| Crystal | Space group | Functional | Single-crystal elastic constant C33 [GPa] | Single-crystal elastic constant C44 [GPa] | Single-crystal elastic constant C66 [GPa] | measured |
|---|---|---|---|---|---|---|
| monoclinic manganese(II) metasilicate (MnSiO3) | P21/c | BEEF-vdW | 152 | 43.4 | 43.6 | - |
| cubic SrF2 | Fm-3m | r²SCAN | 128 | 32.9 | 32.9 | C44 31.87 GPa (single crystal, 300 K) |
| hcp thulium | - | revPBE | 86.6 | 28.4 | 28.4 | C33 81.5 GPa (ultrasonic velocities at room temperature), C44 28.2 GPa (ultrasonic velocities at room temperature) |
| skutterudite rhodium triantimonide | - | PBE+D3 | 189 | 47.4 | 47.4 | - |